elemental iron (No. 225), ferromagnetic alignment | r²SCAN | total magnetic moment per atom 2.81 μB/atom [lab value: Fe (Im-3m): saturation moment per atom = 2.22 μB (magnetization)]
C6H10Cl4N4Pt (P-1) | r2SCAN+D3(BJ)-ATM | calculated bandgap 2.57 eV
Fe2 La3 O3 P2 (No. 139) | GGA-PBEsol | D(E) averaged from about 0.2 eV below to about 0.2 eV above EF 0.380 states/eV per atom
γ-MnS (P63mc) | GGA-PBEsol (remark: not the ground state) | a 3.934 angstrom | lattice constant c 6.338 angstrom | ρ 3.401 g/cm³ | mean nearest-neighbor separation 2.397 angstrom | smallest first-neighbour distance of manganese 2.397 angstrom | largest Mn–ligand distance in the first coordination shell 2.405 angstrom [lab value: a = 3.985, c = 6.45 Å (wurtzite, 298 K), density = 3.248 g/cm³ (wurtzite)]
Bi3 Nb1 O7 (No. 20), biaxial ε∥ = +1.6%, (010) plane | mBJ | CBM effective mass 0.90 m_0
Al4 N2 P1 Sb1 (No. 8), in the Ga4N2PSb lattice | rev-vdW-DF2 | D(E) averaged from about 0.2 eV below to about 0.2 eV above EF 0.236 states/eV per atom
Cu1 In1 O6 Sn2 (No. 146), [11-20] axis strained uniaxially by +2% | MACE-MPA-0 (machine-learned potential) | cell volume per atom 12.9 Å3/atom
Cu3 Pt3 Rh2 (No. 21), in the Rh2Ir3Pt3 lattice | GGA-PBEsol | calculated bandgap 0.00 eV
Ru1 Sn3 Sr1 (No. 107), in the SrNiSn3 lattice | SCAN+rVV10 | D(E) averaged from about 0.2 eV below to about 0.2 eV above EF 0.664 states/eV per atom
Sr2NiPd (P63/mmc) | r²SCAN | D(E) averaged from about 0.2 eV below to about 0.2 eV above EF 0.562 states/eV per atom | spin polarization P close to the Fermi level -6.24 % | Hill shear modulus 11.13 GPa | VRH Young's modulus 29.36 GPa | C11 70.60 GPa | C12 29.70 GPa
O2 Pb2 Se2 Zr1 (No. 139) | DFT-LDA | reciprocal of the direction-averaged inverse hole effective mass 0.259 m_0 | Hill shear modulus 50.51 GPa | VRH Young's modulus 129.6 GPa | C11 228.7 GPa | C12 98.28 GPa
Cu3 Ga2 Ni3 (No. 47) | r²SCAN | cell volume per atom 11.5 Å3/atom